Task: estimate the r2SCAN meta-GGA result for HfMoSi4 in P4/mmm.
Answer: DOS within ~0.2 eV of EF 0.250 states/eV per atom, Drude plasma energy ħω_p averaged over directions 4.968 eV, free-carrier plasma energy in the ab plane 5.579 eV, free-carrier plasma energy in the c direction 3.437 eV, direction-averaged ρλ 15.64 10⁻¹⁶ Ω m² and bulk resistivity × MFP, basal plane 12.64 10⁻¹⁶ Ω m²

Q: What does DFT (PBEsol) give for Cd₂HgSeTe₂ in I4̄m2, tetragonal?
A: The frequency of the lowest Γ-point optical mode (negative values denote imaginary frequencies) is 24.64 cm-1.

Q: What does DFT (PBEsol) give for BNO₄ in I4̄, tetragonal?
A: The density is 3.056 g/cm³, the mean distance to the closest neighbouring atom is 1.395 Å, the lattice parameter a is 4.008 Å, the c is 6.008 Å and the ⟨d⟩ from the N site to its 4 NNs is 1.378 Å.

Task: estimate the EAM (force field) result for PtCu₃ in P6̄m2, hexagonal.
Answer: atomic volume 12.3 A^3/atom

Q: What does WC give for rock-salt SrSe in Fm-3m (-0.75% uniaxial strain along [001])?
A: The hole effective mass (harmonic mean over directions) is 0.402 m0.

Q: What does r2SCAN meta-GGA give for CdMgS2 in R3m?
A: The calculated direct band gap is 2.490 eV.

Task: estimate the rev-vdW-DF2 result for KLiTe in P4/nmm (at 4 GPa).
Answer: calculated electronic band gap 3.02 eV

Task: estimate the WC result for YGaN₂ in P4̄m2, tetragonal.
Answer: CBM effective mass 0.22 m0

Task: estimate the PET-OMAD-S (machine-learned potential) result for ordered CaTe₀.₅Se₀.₅ in P4/mmm, tetragonal.
Answer: bulk modulus K 47 GPa

Q: What does DFT-LDA give for BN in F-43m (-2% biaxial strain in the (001) plane)?
A: The calculated electronic band gap is 4.11 eV.
In experiments on unstrained BN (zincblende, F-43m), the band gap is 6.2 eV (298 K).

Task: estimate the PET-OMAD-S (machine-learned potential) result for Ba₃Al₃Si₂GeH₃ in R3, rhombohedral.
Answer: transverse acoustic velocity vT in polycrystalline form 2.942 km s⁻¹ and Debye temperature (elastic) 353.3 K

Q: What does DFT (PBEsol) give for LaCu₂Si₂ in I4/mmm, tetragonal?
A: The basal-plane ρe-ph at room temperature is 12.02 uOhm cm, the phonon-induced electrical resistivity in the c direction at room temperature is 11.58 uOhm cm, the electron-phonon interaction constant lambda is 0.249 and the average distance an electron travels between collisions at room temperature is 13.93 nm.

Task: estimate the DFT (PBEsol) result for delta-hafnium mononitride (remark: without LO-TO splitting).
Answer: highest phonon wavenumber at q = 0 (without LO–TO splitting) 503 cm-1

Q: What does DFT (PBE) give for α-molybdenum diboride in P6/mmm, hexagonal?
A: The formation energy is -0.30 eV per atom.
Experimentally, it has a formation enthalpy of -96.2 kJ/mol (hexagonal, 298 K).

Q: What does DFT (PBE) give for argutite (germania) (-2.4% isotropic strain within the (001) plane) (remark: without LO-TO splitting)?
A: The highest phonon wavenumber at q = 0 (without LO–TO splitting) is 804 cm-1.
In experiments on unstrained GeO2 (rutile, P42/mnm), the highest zone-centre phonon is 870 cm⁻¹ (single crystal, B2g, Raman).

Q: What does DFT-LDA give for hexagonal zinc telluride in P6₃mc, hexagonal?
A: The calculated direct band gap is 1.124 eV.
When ZnTe (P63mc) is measured, the band gap is 2.3 eV (nanostructure, micro-photoluminescence of single nanowires at room temperature).